DFT results

At the WC level, tetragonal Zr2N2O in I4/mmm shows a volume per atom of 17.7 A^3/atom. At the PBEsol level, rhombohedral Pb3SrS4 in R-3m (uniaxial strain ε = -1% along [1-100]) shows a volume per atom of 25.9 A^3/atom. At the r2SCAN level, ScBi2S4Br in C2/m shows a volume per atom of 25.2 A^3/atom. At the r2SCAN level, tetragonal KSe8 in I4/mmm shows a volume per atom of 35.4 A^3/atom. According to r2SCAN, tetragonal Co2NbTaSi2 in P-4m2 has a volume per atom of 14.6 A^3/atom. According to SevenNet-l3i5 (machine-learned potential), hexagonal Al2Ta in P6/mmm has a volume per atom of 16.1 A^3/atom. According to HSE06, rhombohedral PbPd5 in R32 has a volume per atom of 16.1 A^3/atom. According to PBEsol, CaLa2Se3 in P-3m1 has a volume per atom of 26.6 A^3/atom. At the PBEsol level, orthorhombic ordered Hf0.5Zr0.5O2 in Pmn2_1 (uniaxial strain ε = +1.5% along [100]) shows a volume per atom of 9.9 A^3/atom. At the PET-MAD-S 1.6+D3(BJ) (machine-learned potential) level, tetragonal AlHg2LiSe4 in I-4 ((110) plane strained biaxially by +2%) shows a volume per atom of 26.2 A^3/atom. According to LDA, orthorhombic HgCd2MgTe4 in Amm2 has a volume per atom of 33.5 A^3/atom. According to r2SCAN, Ca2Mn3AgGe4 in C222 has a volume per atom of 19.6 A^3/atom. According to PBEsol, orthorhombic ordered Sn0.4Si0.1Ge0.5 in Imm2 has a volume per atom of 27.0 A^3/atom. At the non-SCC DFTB (tight binding) level, coesite (silicon dioxide) ((100) plane strained biaxially by +2.4%) shows a volume per atom of 11.3 A^3/atom. Measurements on unstrained SiO2 (C2/c) find a volume of 11.39 Å³/atom (diffraction). According to PET-OMAD-S (machine-learned potential), hexagonal osmium monoboride (OsB) in P-6m2 has a volume per atom of 10.2 A^3/atom. At the PET-OMAD-S (machine-learned potential) level, Cu2AlBS4 in I-4 shows a volume per atom of 15.8 A^3/atom. At the HSE06 level, rhombohedral cesium tin tribromide (CsSnBr3) in R-3c shows a volume per atom of 39.9 A^3/atom. At the LDA level, tetragonal SnZr2Al in I4/mmm shows a volume per atom of 19.5 A^3/atom. At the PBEsol level, PtPd3 in R-3m shows a volume per atom of 14.7 A^3/atom. At the SG4 level, rhombohedral Zn3Be2S3Te2 in R3m shows a volume per atom of 20.3 A^3/atom. According to BEEF-vdW, inverse Heusler Mn2RuSn in F-43m (-1% biaxial strain in the (111) plane) has a volume per atom of 15.5 A^3/atom. At the HISS+SOC level, orthorhombic Mg2Pb2S3Se in Pmm2 shows a volume per atom of 29.3 A^3/atom. According to PET-MAD-S 1.6 (machine-learned potential), orthorhombic AlMoTi2N2 in Imm2 (under 12 GPa) has a volume per atom of 11.3 A^3/atom. At the PET-OMat-S (machine-learned potential) level, Na2SrPbCl6 in R3 shows a volume per atom of 29.7 A^3/atom.